When Mg2ZnI6 (C2/m) is calculated with vdW-DF-C09, the average volume per atom is 33 Å3/atom.

We ran r2SCAN meta-GGA on GaIn₄N₅ (I4/m, #87) and found that its average volume per atom is 12 Å3/atom.

When Ca₂SeH₂ (I4/mmm, #139) is calculated with DFT-LDA, the average volume per atom is 16 Å3/atom.

When Ti₃InO (Pm3̄m, #221) is calculated with DFT (PBEsol), the average volume per atom is 14 Å3/atom.

When PtAu4 (I4/m) (+1.5% biaxial strain in the (100) plane) is calculated with DFT (PBEsol), the average volume per atom is 17 Å3/atom.

When La₂ScAg₃ (P4/mmm, #123) is calculated with WC, the average volume per atom is 24 Å3/atom.

We ran DFT (PBEsol) on VWGe₂Si₂ (P4mm, #99) and found that its average volume per atom is 14 Å3/atom.

We ran r2SCAN meta-GGA on MgIn₂Ru₃Ir₃Sn₃ (Imm2, #44) and found that its average volume per atom is 16 Å3/atom.

We ran HSE06+D3 on H₂HgF₄ (C2/m, #12) (at 6 GPa) and found that its average volume per atom is 10 Å3/atom.

When rock-salt ZrN (+1.6% biaxial strain in the (110) plane) is calculated with r2SCAN meta-GGA, the average volume per atom is 12 Å3/atom. In the lab, unstrained ZrN (Fm-3m) shows a volume of 11.99 Å³/atom (diffraction).

We ran vdW-DF-C09 on ZnAl₂SeTe₃ (P1, #1) (-1.5% uniaxial strain along [001]) and found that its average volume per atom is 29 Å3/atom.

When InGa₂AlN₂As₂ (Pm, #6) (at 2 GPa) is calculated with r2SCAN meta-GGA, the average volume per atom is 17 Å3/atom.

When TiPtSi (P63mc) is calculated with AM05, the average volume per atom is 15 Å3/atom.

We ran optB88-vdW on Pd₃AlGa₂O₆ (C2/m, #12) and found that its average volume per atom is 11 Å3/atom.

We ran r2SCAN meta-GGA on CaTlSbBr₂Cl₄ (C2, #5) (-1.5% uniaxial strain along [001]) and found that its average volume per atom is 34 Å3/atom.

When Mg₂HgZn₂Se₅ (I4̄m2, #119) is calculated with PET-MAD-S 1.6+D3(BJ) (machine-learned potential), the average volume per atom is 25 Å3/atom.